With r²SCAN, we obtain for ScInO3 (space group Pnma) an average volume per atom of 11.9 A^3/atom.
Calculations on BaCa3Te4 (space group P4/mmm) with r²SCAN yield an average volume per atom of 35.8 A^3/atom.
With r²SCAN+rVV10, we obtain for Zr2CdN (space group Cmcm) an average volume per atom of 16.8 A^3/atom.
In the lab, In2Te5 (C2/c) shows a volume of 35.19 Å³/atom (diffraction). Calculations on In2Te5(I) (space group Cc) with BEEF-vdW yield an average volume per atom of 39.0 A^3/atom.
Calculations on Al3Ga2PAs4 (space group Imm2) (at 2 GPa) with HSE12 yield an average volume per atom of 21.8 A^3/atom.
Calculations on ZrNb3C2N2 (space group P4/mmm, tetragonal) with PBEsol yield an average volume per atom of 11.1 A^3/atom.
Calculations on SrMg3Ga (space group Cmcm) with PBEsol yield an average volume per atom of 26.1 A^3/atom.
With HSE06, we obtain for ZrCo3Si2 (space group P6/mmm, hexagonal) an average volume per atom of 12.4 A^3/atom.
With OFR2, we obtain for CaScRh2 (space group P4/mmm) an average volume per atom of 17.8 A^3/atom.
With r²SCAN, we obtain for ScCo3Al4 (space group Im-3m, cubic) an average volume per atom of 13.3 A^3/atom.
Calculations on PdZnAs (space group F-43m, cubic) with LDA yield an average volume per atom of 16.7 A^3/atom.
With PBEsol, we obtain for InAl3Sb2P2 (space group P3m1, trigonal) (+1% uniaxial deformation along [1-100]) an average volume per atom of 26.0 A^3/atom.
With PBEsol, we obtain for LiAgGa2S4 (space group I-42m) (-1.2% biaxial strain in the (001) plane) an average volume per atom of 19.9 A^3/atom.
With HISS, we obtain for NaIn3P2Te2 (space group P-4m2, tetragonal) (-2% equibiaxial strain in (001)) an average volume per atom of 30.2 A^3/atom.
Calculations on Sn3CSi2 (space group Imm2, orthorhombic) with optB88-vdW yield an average volume per atom of 24.3 A^3/atom.
With r²SCAN+SOC, we obtain for CsLi2Au3Br6 (space group C2/m, monoclinic) an average volume per atom of 33.3 A^3/atom.
Calculations on ordered In0.2Ga0.8Sb (space group I-4, tetragonal) with r²SCAN yield an average volume per atom of 30.0 A^3/atom.
With WC, we obtain for Sc2Sn (space group P63/mmc, hexagonal) an average volume per atom of 22.0 A^3/atom.
Calculations on Zn3Ag (space group Cmmm) with r²SCAN yield an average volume per atom of 14.9 A^3/atom.
As measured, unstrained Y2AlSi2 (Immm) has a volume of 20.17 Å³/atom (diffraction). With PBEsol, we obtain for Y2AlSi2 (space group Immm, orthorhombic) (-0.5% equibiaxial strain in (001)) an average volume per atom of 19.7 A^3/atom.
Calculations on Cs2H2SeS (space group Pm, monoclinic) with PBEsol yield an average volume per atom of 31.0 A^3/atom.
With rVV10, we obtain for W3MoS5Se3 (space group P3m1) (+0.8% uniaxial strain along [11-20]) an average volume per atom of 19.7 A^3/atom.
With PBEsol, we obtain for Ba2Cu2STe2 (space group C2/m) an average volume per atom of 26.4 A^3/atom.
Measurements on CaCl2 (Pnnm) find a volume of 28.09 Å³/atom (diffraction). Calculations on hydrophilite (CaCl2) with LDA yield an average volume per atom of 25.6 A^3/atom.